First-principles data

* W<sub>2</sub>Mn<sub>2</sub>O<sub>7</sub> in C2/m: PBE+U maximum spin magnetic moment on a single atom 4.610 μ_B
* double perovskite FeCrLa<sub>2</sub>O<sub>6</sub> in R-3, uniaxially strained by +1.5% along [1-100]: PBEsol maximum spin magnetic moment on a single atom 3.761 μ_B, E<sub>strained</sub> − E<sub>unstrained</sub> 0.851 meV atom⁻¹, σ (uniaxial, tension positive) 3.017 GPa
* AgMn<sub>14</sub>Li<sub>3</sub> in Cm: PBE maximum spin magnetic moment on a single atom 3.200 μ_B
* CoCdF<sub>4</sub> in Cmmm, +3% [001]/[100] shear strain: PBE maximum spin magnetic moment on a single atom 2.853 μ_B
* LiVF3 in R-3: WC maximum spin magnetic moment on a single atom 2.249 μ_B
* NiKNaF<sub>4</sub> in I4mm, -2.4% equibiaxial strain in (001): PBEsol maximum spin magnetic moment on a single atom 1.689 μ_B, E<sub>strained</sub> − E<sub>unstrained</sub> 7.718 meV atom⁻¹, average in-plane stress (tensile positive) -3.480 GPa
* NiBrI in R3m, +1.5% biaxial strain in the (0001) plane: rev-vdW-DF2 maximum spin magnetic moment on a single atom 1.238 μ_B, E<sub>strained</sub> − E<sub>unstrained</sub> 3.140 meV atom⁻¹, average in-plane stress (tensile positive) 1.366 GPa
* CoLi<sub>2</sub>Se<sub>2</sub> in P-4m2: r2SCAN+rVV10 (remark: not the ground state) maximum spin magnetic moment on a single atom 2.449 μ_B
* VSeO<sub>4</sub> in P2<sub>1</sub>/c, ferromagnetic configuration: AM05+U maximum spin magnetic moment on a single atom 1.054 μ_B
* AlMnLa<sub>2</sub>O<sub>6</sub> in P4/mmm, under 4 GPa: PBEsol (remark: doubtful) maximum spin magnetic moment on a single atom 3.539 μ_B
* lacunar spinel GaV<sub>4</sub>Se<sub>8</sub> in F-43m: HSE06 maximum spin magnetic moment on a single atom 1.535 μ_B
* Gd<sub>4</sub>N<sub>2</sub>Se<sub>3</sub> in Pnnm: PBE+U maximum spin magnetic moment on a single atom 6.870 μ_B
* V<sub>2</sub>Ba<sub>3</sub>Ge<sub>4</sub>O<sub>14</sub> in C2: r2SCAN maximum spin magnetic moment on a single atom 1.820 μ_B
* FeCr2O4 in Fd-3m, -2% uniaxial strain along [110]: PBEsol maximum spin magnetic moment on a single atom 3.001 μ_B, E<sub>strained</sub> − E<sub>unstrained</sub> 2.488 meV atom⁻¹, σ (uniaxial, tension positive) -3.913 GPa
* CoZr<sub>4</sub>Sb in P4/mcc: PBE maximum spin magnetic moment on a single atom 0.000 μ_B
* SrMnO3 in Pm-3m, on the lattice of SrVO3: PBEsol maximum spin magnetic moment on a single atom 2.629 μ_B [lab value: unstrained SrMnO3 (cubic, Pm-3m): ordered moment 2.6 μB (for Mn, 77 K)]
* BiFeO3 in P4mm: r2SCAN (remark: not the ground state) maximum spin magnetic moment on a single atom 4.066 μ_B [lab value: BiFeO3 (R3c): ordered moment 3.75 μB (for Fe)]
* Mn2SiO4 in Fd-3m: PBEsol (remark: not the ground state) maximum spin magnetic moment on a single atom 4.354 μ_B [lab value: Mn2SiO4 (orthorhombic, Pnma): ordered moment 5 μB (for Mn, 4.2 K)]
* ZnMnS<sub>2</sub> in Cm, -1% equibiaxial strain in (010): LDA maximum spin magnetic moment on a single atom 3.778 μ_B
* EuCu2GeS4 in P3121: PBE+U maximum spin magnetic moment on a single atom 6.740 μ_B
* tetragonal BaCaFe2O6 in P4/mmm, FM: PBEsol maximum spin magnetic moment on a single atom 2.757 μ_B
* spinel CdCr2S4 in Fd-3m, -1% biaxial strain in the (001) plane: r2SCAN maximum spin magnetic moment on a single atom 2.795 μ_B, E<sub>strained</sub> − E<sub>unstrained</sub> 1.236 meV atom⁻¹, average in-plane stress (tensile positive) -1.024 GPa [lab value: unstrained CdCr2S4 (normal cubic spinel, Fd-3m): ordered moment 3 μB (single crystal, for Cr, 2 K, SQUID magnetometry)]
* Fe<sub>2</sub>ScBaO<sub>5</sub> in P4/nmm: r2SCAN maximum spin magnetic moment on a single atom 3.860 μ_B
* CrCdSr<sub>3</sub>O<sub>6</sub> in R-3c: r2SCAN maximum spin magnetic moment on a single atom 2.130 μ_B
* FeLiRb<sub>2</sub>F<sub>6</sub> in P-3m1: PBE+U maximum spin magnetic moment on a single atom 4.263 μ_B
* Mn<sub>2</sub>CaSb<sub>2</sub> in P-3m1, under 4 GPa: PBE maximum spin magnetic moment on a single atom 3.672 μ_B [lab value: Mn2CaSb2 (P-3m1): ordered moment 3.38 μB (for Mn, by neutron diffraction, on a powder, where another study found 2.8 μB)]
* NiAgP<sub>2</sub>O<sub>7</sub> in Cc: r2SCAN maximum spin magnetic moment on a single atom 1.680 μ_B
* CrSrBaO<sub>4</sub> in Pna2<sub>1</sub>: r2SCAN maximum spin magnetic moment on a single atom 1.830 μ_B
* FeBiSc<sub>2</sub>O<sub>6</sub> in Cm, +2% biaxial strain in (001), no Poisson relaxation: PBE maximum spin magnetic moment on a single atom 4.297 μ_B
* manganese phosphorus trisulfide (MnPS<sub>3</sub>), two-dimensional structure: PBE (remark: not the ground state) maximum spin magnetic moment on a single atom 4.213 μ_B
* MnRbSb in P4/nmm: PBE+U maximum spin magnetic moment on a single atom 4.507 μ_B [lab value: ordered moment 4.22 μB (powder, for Mn, 9.9 K, neutron diffraction)]
* CrGa<sub>2</sub>O<sub>5</sub> in Cmcm: r2SCAN maximum spin magnetic moment on a single atom 2.060 μ_B